Computed values

Formula; Space group; Case; measured; Method; Result
rhombohedral FeLaO3; -; ε_[0001] = -2%, uniaxial; unstrained FeLaO3 (orthorhombic perovskite, Pnma): ordered moment 4.6 μB (for Fe); PBEsol+SOC; "density of states within about 0.2 eV of the Fermi level 0.626 states/eV per atom; largest spin moment on one atom 3.080 μB; largest orbital moment on one atom, in size 0.060 μB"
beta-TiAl2O5; Cmcm, no. 63; -; -; PET-MAD-S 1.6+D3(BJ) (machine-learned potential); volume 10.1 Å³/atom